With GGA-PBEsol, we obtain for Al3RuPtRh [P4mm] a density of states within about 0.2 eV of the Fermi level of 0.226 states/eV per atom, a shear modulus (Hill average) of 99.86 GPa, a Young's modulus (Hill average) of 259.1 GPa, an elastic constant C11 of 306.9 GPa, an elastic constant C12 of 191.1 GPa and an elastic constant C13 of 135.5 GPa.
Calculations on potassium hydride [Fm-3m] with GW (G₀W₀@PBE) yield a calculated band gap of 6.1 eV.
Calculations on boron nitride [Fmm2] ((010) plane strained biaxially by -3%) with GFN1-xTB (tight binding) yield an energy relative to the unstrained cell of 61.31 meV/atom and a mean in-plane stress, positive in tension of -37.90 GPa.
Calculations on rock-salt strontia with GGA-PBE yield an elastic constant C44 of 54.40 GPa, a Poisson's ratio (Hill average) of 0.232, a longitudinal speed of sound in a polycrystal of 5.689 km/s, a transverse speed of sound in a polycrystal of 3.360 km/s and an elastic Debye temperature of 426.8 K. In the lab, SrO (Fm-3m) shows a C44 of 56 GPa (single crystal, single-crystal ultrasonics), a Poisson's ratio of 0.235 (isotropic average of measured elastic constants), a longitudinal speed of sound of 5.77 km/s (rock salt, polycrystal), a transverse speed of sound of 3.43 km/s (rock salt, polycrystal) and a Debye temperature of 437.8 K (rock salt, 298 K, from elastic constants, Hill average of single-crystal elastic constants, ultrasonic pulse).
Calculations on BaAl4 [I4/mmm] with r²SCAN yield a resistivity from phonons at 300 K (in the basal plane) of 17.57 μΩ cm, a resistivity from phonons at 300 K (along c) of 64.32 μΩ cm, an electron-phonon coupling constant λ of 0.298 and an electrons' mean free path at 300 K of 11.70 nm.
Calculations on AlAgTi2 [P3m1] with r²SCAN yield a mean Fermi velocity of 2.867 10⁵ m/s, a Drude plasma energy (mean over directions) of 2.653 eV, a Drude plasma energy (in the basal plane) of 3.191 eV, a Drude plasma energy (along c) of 0.869 eV, a resistivity times mean free path, ρλ (mean over directions) of 24.15 10⁻¹⁶ Ω m² and a resistivity times mean free path, ρλ (in the basal plane) of 16.94 10⁻¹⁶ Ω m².
With mBJ, we obtain for cubic lithium iodide ((001) plane strained biaxially by +0.75%) a hole mass (harmonic mean over directions) of 0.794 m_e.
Calculations on barium carbonate [R3m] (uniaxial [0001] strain of +1.5%) with r²SCAN (remark: doubtful) yield a lattice constant c of 9.100 Å.
With GGA-PBEsol, we obtain for cubic lithium sulphide (remark: without LO-TO splitting) a highest zone-center phonon frequency of 387 cm⁻¹. Experiment gives Li2S (Fm-3m) a highest zone-centre phonon of 373 cm⁻¹ (powder, Raman spectroscopy).
Calculations on zinc(II) selenide (uniaxial [001] strain of -0.8%) with PET-OMAD-S+D3(BJ) (machine-learned potential) yield an energy relative to the unstrained cell of 0.202 meV/atom and a uniaxial stress, positive in tension of -0.369 GPa.
With optB86b-vdW, we obtain for VNbN2 [P-6m2] a density of states within about 0.2 eV of the Fermi level of 0.301 states/eV per atom and a mean Fermi velocity of 3.153 10⁵ m/s.
Calculations on gallium(III) arsenide (sheared by +0.75% between the [110] and [001] axes) with PET-MAD-S 1.6 (machine-learned potential) yield an energy relative to the unstrained cell of 0.190 meV/atom and a shear stress of 0.370 GPa.
With r2SCAN+rVV10, we obtain for potassium bismuth disulfide [R-3m] (remark: doubtful: it includes the strain energy of another functional's geometry) a formation energy of -1.0 eV per atom.
Calculations on Nb3Ta2 [R-3m] with PET-OMat-S (machine-learned potential) yield an elastic constant C44 of 29.93 GPa, a Poisson's ratio (Hill average) of 0.444, a longitudinal speed of sound in a polycrystal of 4.161 km/s, a transverse speed of sound in a polycrystal of 1.324 km/s and an elastic Debye temperature of 170.3 K. Experimentally, Nb0.6Ta0.4 (alloy, Im-3m) has a Debye temperature of 260 K.
Calculations on InLi2Mg [Fm-3m] (in the unit cell of MgAg2In) with GGA-PBEsol yield a mean distance to the nearest neighbour of 2.875 Å and a mean distance from the Li site to its 8 nearest neighbours of 2.875 Å.
Calculations on B3 zinc(II) oxide ((111) plane strained biaxially by -3%) with GGA-PBEsol yield a lattice constant a of 4.503 Å, a density of 5.933 g/cm³, a mean distance to the nearest neighbour of 1.948 Å, a shortest distance from O to its first shell of neighbours of 1.948 Å, a longest distance from O to its first shell of neighbours of 1.953 Å and a strain normal to the (111) plane of 2.750 %. As measured, unstrained ZnO (zinc-blende, F-43m) has a = 4.47 Å. As measured, unstrained ZnO (zincite, P63mc) has a density of 5.606 g/cm³.